Computed values

We ran HSE06 hybrid DFT on CaIrFeGe2 [F222] and found that its atomic volume is 18 Å^3/atom.
When Zr2TiCu [P4/mmm] is calculated with DFT (PBEsol) (remark: without LO-TO splitting), the ω_max(Γ) is 239 cm⁻¹.
When Mg5HgS2Te4 [P3m1] is calculated with PET-OMat-S (machine-learned potential), the min. optical phonon freq. at Γ (imag. as negative) is 19.29 cm⁻¹.
When MgYAu2Zn2 [P-3m1] is calculated with AM05, the atomic volume is 18 Å^3/atom.
We ran HSE06+D3(BJ) on GaSe [C2/m] and found that its atomic volume is 24 Å^3/atom. Experimentally, GaSe (P63/mmc) has a volume of 24.24 Å³/atom (diffraction).
When ordered Mg0.5Zn0.5O [R3m] (biaxial ε∥ = +2.4%, (10-10) plane) is calculated with MS-B86bl, the strain energy per atom is 8.800 meV/atom and the mean in-plane stress σ∥ (positive = tensile) is 4.343 GPa.
We ran DFT (PBEsol) on Zr3B4 [Immm] and found that its electronic DOS in a window of about ±0.2 eV centered on the Fermi energy is 0.470 states/eV per atom, its arithmetic mean of the Voigt and Reuss shear moduli is 172.9 GPa, its E_VRH is 404.1 GPa, its Hill-averaged Poisson ratio is 0.168, its longitudinal sound velocity vl (polycrystalline) is 8.262 km s⁻¹ and its transverse wave speed cT in a polycrystalline solid is 5.218 km s⁻¹.
We ran DFT (PBEsol) on Pd2AgB [R3m] and found that its computed band gap is 0.0 eV.
We ran DFT (PBEsol) on CsLiSnBr4Cl2 [C2] and found that its electron effective mass m* is 0.85 m₀.
We ran MACE-MPA-0 (machine-learned potential) on V6PtZn [Pm-3] and found that its longitudinal sound velocity vl (polycrystalline) is 5.261 km s⁻¹, its transverse wave speed cT in a polycrystalline solid is 2.691 km s⁻¹ and its θD^el is 375.2 K.
We ran DFT-LDA on Rb2Li2Cd2Se3S [C2] (remark: doubtful: it includes the strain energy of another functional's geometry) and found that its heat of formation is -1.1 eV atom⁻¹.
When CoPd7 [I4/mmm] is calculated with MACE-MPA-0 (machine-learned potential), the bulk elastic modulus is 153 GPa.
We ran SevenNet-l3i5 (machine-learned potential) on hafnon (HfSiO4) (biaxial ε∥ = -1%, (110) plane) and found that its atomic volume is 11 Å^3/atom. When unstrained HfSiO4 (I41/amd) is measured, the volume is 10.73 Å³/atom (diffraction).
When Mo3Rh2Co [P-6m2] (at 2 GPa) is calculated with r2SCAN meta-GGA (remark: without LO-TO splitting), the ω_max(Γ) is 226 cm⁻¹.
We ran r2SCAN meta-GGA on NiSi2 [Fm-3m] (+2% uniaxial strain along [110]) (remark: without LO-TO splitting) and found that its ω_max(Γ) is 351 cm⁻¹.
When ZrCoNiGa [Imm2] is calculated with r2SCAN meta-GGA, the electronic DOS in a window of about ±0.4 eV centered on the Fermi energy is 0.259 states/eV per atom, the spin polarisation of the electronic states near the Fermi level is 41.53 % and the maximum local spin moment is 1.510 μB.
We ran vdW-DF-cx+U on Sc2MgO4 [R3m] and found that its electron effective mass m* is 0.82 m₀.
When Ca4SnTe5 [I4/mmm] is calculated with optB86b-vdW, the computed band gap is 0.8 eV.
When ZrMoS4 [Pm] is calculated with r2SCAN meta-GGA, the computed band gap is 0.0 eV.
We ran r2SCAN+rVV10 on SrCdOSe [P63mc] and found that its directionally averaged hole effective mass (harmonic mean) is 0.440 m₀.
When Pb3Sn2Se4Te [R3m] is calculated with DFT (PBEsol), the heat of formation is -0.5 eV atom⁻¹.
When CaAuAgGe2 [I-4m2] is calculated with SG4, the atomic volume is 20 Å^3/atom.
When In7P5Sb2 [R3m] is calculated with PET-OMat-S (machine-learned potential), the bulk elastic modulus is 49 GPa.
We ran DFT (PBEsol) on Ba2Au3Pb [Pmm2] (on the lattice of Ba2Au3Ge) and found that its min. optical phonon freq. at Γ (imag. as negative) is 26.62 cm⁻¹.